r2SCAN and HSE06 run on AgB2O4 (space group I-42d) finished: electronic dielectric constant = 4.04, lattice contribution to the permittivity ε_latt = 3.22, index of refraction (n) = 2.01, linear birefringence = 0.070, normal-incidence reflectance below the band gap = 0.113, electronic polarizability = 8.28 Å³ per formula unit
HSE06 hybrid DFT run on NH4BePO4 (space group Pna2_1) finished: electronic dielectric constant = 2.43, index of refraction (n) = 1.56, linear birefringence = 0.020, normal-incidence reflectance below the band gap = 0.047, electronic polarizability = 7.11 Å³ per formula unit
r2SCAN meta-GGA run on CrVO4-type InPO4 (space group Cmcm) finished: electronic dielectric constant = 3.04, lattice contribution to the permittivity ε_latt = 5.50, index of refraction (n) = 1.74, linear birefringence = 0.021, normal-incidence reflectance below the band gap = 0.073, electronic polarizability = 7.05 Å³ per formula unit; vs experiment: refractive index = 1.623 (orthorhombic, greatest principal value)
r2SCAN meta-GGA run on Nd2SiO4Se (space group Pbcm) finished: electronic dielectric constant = 4.86, lattice contribution to the permittivity ε_latt = 15.9, index of refraction (n) = 2.20, linear birefringence = 0.004, normal-incidence reflectance below the band gap = 0.141, electronic polarizability = 16.6 Å³ per formula unit
r2SCAN and r2SCAN+rVV10 run on Cs2TeI6 (space group Fm-3m) finished: electronic dielectric constant = 5.23, lattice contribution to the permittivity ε_latt = 3.72, index of refraction (n) = 2.29, linear birefringence = 0.000, normal-incidence reflectance below the band gap = 0.153, electronic polarizability = 55.7 Å³ per formula unit
r2SCAN+U+rVV10 and HSE06 run on C6H12MnO14P2 (space group P-1) finished: electronic dielectric constant = 2.53, lattice contribution to the permittivity ε_latt = 2.38, index of refraction (n) = 1.59, linear birefringence = 0.185, normal-incidence reflectance below the band gap = 0.052, electronic polarizability = 26.1 Å³ per formula unit
r2SCAN meta-GGA run on Mg6SeS5 (space group C2/m) finished: electronic dielectric constant = 5.04, lattice contribution to the permittivity ε_latt = 10.3, index of refraction (n) = 2.25, linear birefringence = 0.000, normal-incidence reflectance below the band gap = 0.147, electronic polarizability = 29.8 Å³ per formula unit
r2SCAN and r2SCAN+rVV10 run on K3As (space group P6_3/mmc) finished: electronic dielectric constant = 6.22, lattice contribution to the permittivity ε_latt = 5.60, index of refraction (n) = 2.49, linear birefringence = 0.189, normal-incidence reflectance below the band gap = 0.183, electronic polarizability = 22.1 Å³ per formula unit
r2SCAN meta-GGA run on β-MoO3 finished: electronic dielectric constant = 5.28, lattice contribution to the permittivity ε_latt = 44.0, index of refraction (n) = 2.30, linear birefringence = 0.505, normal-incidence reflectance below the band gap = 0.155, electronic polarizability = 7.64 Å³ per formula unit; vs experiment: MoO3 (Pnma): electronic permittivity = 5.31, refractive index = 2.3
HSE06 hybrid DFT run on CaK3HP2O8 (space group C2/m) finished: electronic dielectric constant = 2.41, index of refraction (n) = 1.55, linear birefringence = 0.037, normal-incidence reflectance below the band gap = 0.047, electronic polarizability = 15.9 Å³ per formula unit; vs experiment: CaK3HP2O8 (phase not stated): refractive index = 1.538 (at 589 nm, least principal value)
HSE06 hybrid DFT run on Fe2Cs3F9 (space group P6_3/mmc) finished: electronic dielectric constant = 2.28, index of refraction (n) = 1.51, linear birefringence = 0.010, normal-incidence reflectance below the band gap = 0.041, electronic polarizability = 18.4 Å³ per formula unit
HSE06 hybrid DFT run on AgTi4(PO4)6 (space group P-1) finished: electronic dielectric constant = 3.82, index of refraction (n) = 1.95, linear birefringence = 0.230, normal-incidence reflectance below the band gap = 0.104, electronic polarizability = 52.0 Å³ per formula unit
HSE06 hybrid DFT run on BaGaSbS4 (space group P21/m) finished: electronic dielectric constant = 5.26, index of refraction (n) = 2.29, linear birefringence = 0.151, normal-incidence reflectance below the band gap = 0.154, electronic polarizability = 26.3 Å³ per formula unit
HSE06 hybrid DFT run on W2Bi3SbO12 (space group P1) finished: electronic dielectric constant = 5.33, index of refraction (n) = 2.31, linear birefringence = 0.069, normal-incidence reflectance below the band gap = 0.156, electronic polarizability = 35.2 Å³ per formula unit
r2SCAN+U and HSE06 run on MnK2Cl6 (space group Fm-3m) finished: electronic dielectric constant = 3.35, lattice contribution to the permittivity ε_latt = 3.89, index of refraction (n) = 1.83, linear birefringence = 0.000, normal-incidence reflectance below the band gap = 0.086, electronic polarizability = 24.0 Å³ per formula unit
HSE06 hybrid DFT run on TlYSe2 (space group R-3m) finished: electronic dielectric constant = 7.14, index of refraction (n) = 2.67, linear birefringence = 0.143, normal-incidence reflectance below the band gap = 0.207, electronic polarizability = 18.3 Å³ per formula unit
r2SCAN and HSE06 run on AgMn(SeO4)2 (space group P-1) (remark: has imaginary modes) finished: electronic dielectric constant = 3.56, index of refraction (n) = 1.89, linear birefringence = 0.147, normal-incidence reflectance below the band gap = 0.094, electronic polarizability = 16.9 Å³ per formula unit, frequency of the highest polar LO mode = 952 cm^-1
r2SCAN+U and HSE06 run on Mn2In2O7 (space group Fd-3m) finished: electronic dielectric constant = 6.44, lattice contribution to the permittivity ε_latt = 13.8, index of refraction (n) = 2.54, linear birefringence = 0.000, normal-incidence reflectance below the band gap = 0.189, electronic polarizability = 17.7 Å³ per formula unit
r2SCAN and HSE06 run on WCuO4 (space group P-1) finished: electronic dielectric constant = 3.78, lattice contribution to the permittivity ε_latt = 4.54, index of refraction (n) = 1.95, linear birefringence = 0.169, normal-incidence reflectance below the band gap = 0.103, electronic polarizability = 9.79 Å³ per formula unit
HSE06 hybrid DFT run on Ta4FeNiO12 (space group Cmmm) finished: electronic dielectric constant = 4.84, index of refraction (n) = 2.20, linear birefringence = 0.111, normal-incidence reflectance below the band gap = 0.141, electronic polarizability = 27.7 Å³ per formula unit
HSE06 hybrid DFT run on Bi4Ti3O12 (space group I4/mmm) finished: electronic dielectric constant = 6.36, index of refraction (n) = 2.52, linear birefringence = 0.121, normal-incidence reflectance below the band gap = 0.187, electronic polarizability = 36.4 Å³ per formula unit; vs experiment: Bi4Ti3O12 (phase not stated): refractive index = 2.59 (single crystal)
r2SCAN meta-GGA run on HgMg3O4 (space group Pmn2_1) finished: electronic dielectric constant = 3.81, lattice contribution to the permittivity ε_latt = 4.62, index of refraction (n) = 1.95, linear birefringence = 0.071, normal-incidence reflectance below the band gap = 0.104, electronic polarizability = 12.1 Å³ per formula unit
HSE06 hybrid DFT run on NH4AgMoS4 (space group I-4) finished: electronic dielectric constant = 5.21, index of refraction (n) = 2.28, linear birefringence = 0.246, normal-incidence reflectance below the band gap = 0.153, electronic polarizability = 25.1 Å³ per formula unit
r2SCAN+U and HSE06 run on Pb2MnWO6 (space group Fm-3m) (remark: has imaginary modes) finished: electronic dielectric constant = 5.92, index of refraction (n) = 2.43, linear birefringence = 0.000, normal-incidence reflectance below the band gap = 0.174, electronic polarizability = 19.7 Å³ per formula unit, frequency of the highest polar LO mode = 711 cm^-1
r2SCAN+U and HSE06 run on MoCrO4 (space group I4_1md) finished: electronic dielectric constant = 6.43, lattice contribution to the permittivity ε_latt = 14.7, index of refraction (n) = 2.54, linear birefringence = 0.059, normal-incidence reflectance below the band gap = 0.189, electronic polarizability = 9.78 Å³ per formula unit
r2SCAN and r2SCAN+rVV10 run on NbOI3 (space group C2) finished: electronic dielectric constant = 6.50, lattice contribution to the permittivity ε_latt = 3.01, index of refraction (n) = 2.55, linear birefringence = 0.130, normal-incidence reflectance below the band gap = 0.191, electronic polarizability = 24.2 Å³ per formula unit
r2SCAN+U and HSE06 run on BiFeO3 (space group Pm) finished: electronic dielectric constant = 5.62, index of refraction (n) = 2.37, linear birefringence = 0.186, normal-incidence reflectance below the band gap = 0.165, electronic polarizability = 9.81 Å³ per formula unit, frequency of the highest polar LO mode = 699 cm^-1; vs experiment: BiFeO3 (perovskite, R3c): refractive index = 3.22 (at 600 nm, polycrystalline film with some voids, graded-index fit, spectroscopic ellipsometry); BiFeO3 (R3c): size of the birefringence = 0.34 (at 550 nm, optically negative, 297 K, retardation measured on an oblique cut)
HSE06 hybrid DFT run on FeAgCaF6 (space group P4_2nm) finished: electronic dielectric constant = 2.35, index of refraction (n) = 1.53, linear birefringence = 0.021, normal-incidence reflectance below the band gap = 0.044, electronic polarizability = 9.83 Å³ per formula unit
r2SCAN and r2SCAN+rVV10 run on Ge2SiAs3 (space group C2/m) finished: electronic dielectric constant = 11.4, lattice contribution to the permittivity ε_latt = 0.78, index of refraction (n) = 3.37, linear birefringence = 0.390, normal-incidence reflectance below the band gap = 0.294, electronic polarizability = 26.0 Å³ per formula unit
r2SCAN and r2SCAN+rVV10 run on Cs4SrSn3Se9 (space group R3) finished: electronic dielectric constant = 4.91, lattice contribution to the permittivity ε_latt = 4.04, index of refraction (n) = 2.22, linear birefringence = 0.000, normal-incidence reflectance below the band gap = 0.143, electronic polarizability = 80.2 Å³ per formula unit
PBEsol+U run on VF4 (space group P2_1/c) finished: electronic dielectric constant = 2.57, index of refraction (n) = 1.60, linear birefringence = 0.079, normal-incidence reflectance below the band gap = 0.054, electronic polarizability = 5.84 Å³ per formula unit, frequency of the highest polar LO mode = 859 cm^-1
r2SCAN meta-GGA run on perovskite TaKO3 (remark: has imaginary modes) finished: electronic dielectric constant = 4.91, index of refraction (n) = 2.22, linear birefringence = 0.000, normal-incidence reflectance below the band gap = 0.143, electronic polarizability = 8.59 Å³ per formula unit, frequency of the highest polar LO mode = 798 cm^-1; vs experiment: electronic permittivity = 4.3 (single crystal, infrared reflectivity), refractive index = 2.24 (cubic perovskite, single crystal, paraelectric phase)